We ran r²SCAN on epsilon-hafnium dihydride and found that its density of states within about 0.2 eV of the Fermi level is 0.164 states/eV per atom, its mean Fermi velocity is 5.273 10⁵ m/s, its shear modulus (Hill average) is 25.61 GPa, its Young's modulus (Hill average) is 72.88 GPa, its elastic constant C11 is 252.0 GPa and its elastic constant C12 is 115.5 GPa.

We ran PBEsol on Cr3PdN (Pm-3m) (remark: doubtful) and found that its density is 8.456 g/cm³, its mean distance to the nearest neighbour is 2.050 Å, its lattice constant a is 3.786 Å and its mean distance from the Cr site to its 2 nearest neighbours is 1.893 Å. As measured, it has a = 3.889 Å (experimental column of Table 9.1).

When a sheet of zirconium diselenide is calculated with PBEsol, the lattice constant a is 3.742 Å, the mean distance to the nearest neighbour is 2.676 Å, the height between the outermost atoms is 3.159 Å, the shortest distance from Zr to its first shell of neighbours is 2.676 Å and the longest distance from Zr to its first shell of neighbours is 2.676 Å.

We ran PET-OMAD-S+D3(BJ) (machine-learned potential) on Mg3BiPAs2 (P-6m2) (under an applied pressure of 2 GPa) (remark: without LO-TO splitting) and found that its top optical phonon is 447 cm⁻¹.

We ran PET-OMAD-S (machine-learned potential) on MgCdIn4S8 (F-43m) and found that its longitudinal speed of sound in a polycrystal is 4.668 km/s, its transverse speed of sound in a polycrystal is 2.223 km/s and its elastic Debye temperature is 263.5 K.

We ran r2SCAN+rVV10 on Rb4Pd3Ni3S8 (C2) and found that its hole mass (harmonic mean over directions) is 2.461 m_e.

When zinc-blende SiGe (F-43m) is calculated with PBEsol, the shear modulus (Hill average) is 56.31 GPa, the Young's modulus (Hill average) is 137.3 GPa, the energy relative to the Pmma structure is 8.84 meV/atom, the Poisson's ratio (Hill average) is 0.220 and the Vickers hardness (empirical estimate) is 8.503 GPa.

We ran optB88-vdW on Au3Sb (Pmm2) and found that its calculated band gap is 0.0 eV.

We ran PBEsol on Bi2Sb2Se3Te3 (C2/m) and found that its volume is 30 Å³ per atom.

We ran MACE-MPA-0 (machine-learned potential) on rock-salt CoO (Fm-3m) (remark: not the ground state; without LO-TO splitting) and found that its top optical phonon is 238 cm⁻¹. In the lab, it shows a highest zone-centre phonon of 336 cm⁻¹ (at room temperature, by infrared reflectivity, on a single crystal).

We ran LAK on Pd6Ge2Si (P-62m) and found that its density of states within about 0.2 eV of the Fermi level is 0.243 states/eV per atom.

When fluorite-type platinum dialuminide (ε_biax = -1% in the (001) plane) is calculated with MACE-MPA-0 (machine-learned potential) (remark: without LO-TO splitting), the top optical phonon is 292 cm⁻¹.

When Na6MnTe4 (P6_3mc) (in the ferromagnetic phase) is calculated with PBEsol, the largest spin moment on one atom is 4.093 μB.

When Si5Ge3 (P-43m) (at 2 GPa) is calculated with PBEsol, the mean electron mass is 0.30 electron masses.

When ordered W0.75Mo0.25O3 (Pmmm) (+0.5% strain applied along the [100] axis) is calculated with PBE, the calculated band gap is 0.4 eV.

When lutetium trifluoride (P-3m1) (under an applied pressure of 12 GPa) is calculated with LAK (remark: doubtful), the volume is 12 Å³ per atom.

When Ge6STe5 (P1) is calculated with MS2 (remark: doubtful: it includes the strain energy of another functional's geometry), the energy of formation is -0.1 eV per atom.

We ran r²SCAN on potassium hexachlorotungstate(IV) (Fm-3m) and found that its lattice constant a is 9.772 Å, its density is 3.379 g/cm³, its mean distance to the nearest neighbour is 2.610 Å, its shortest distance from Cl to its first shell of neighbours is 2.368 Å and its longest distance from Cl to its first shell of neighbours is 2.368 Å. In experiments on it, a = 9.88 Å (K2PtCl6 type).

We ran HSE06@PBE on a sheet of MoSe2 and found that its ionization potential is 5.4 eV.

We ran r²SCAN on pyrochlore yttrium hafnate (uniaxially strained by +2% along [001], zero transverse strain) and found that its energy relative to the unstrained cell is 5.187 meV/atom and its uniaxial stress, positive in tension is 6.602 GPa.

We ran MACE-MPA-0 (machine-learned potential) on MoRu2Al (Fm-3m) and found that its bulk modulus is 272 GPa.

We ran PBE on Nb4CoSi (P4/mcc) and found that its density is 7.912 g/cm³, its mean distance to the nearest neighbour is 2.566 Å, its lattice constant a is 6.195 Å, its lattice constant c is 5.016 Å and its mean distance from the Co site to its 10 nearest neighbours is 2.577 Å.

When NaScSi2O6 (C2/c) is calculated with MACE-MPA-0 (machine-learned potential), the volume is 12 Å³ per atom. Experiment gives it a volume of 11.38 Å³/atom (diffraction).

When Y2Ta2O9 (C2/m) is calculated with MACE-MPA-0 (machine-learned potential), the lowest optical phonon at the zone centre (negative if imaginary) is -432.8 cm⁻¹.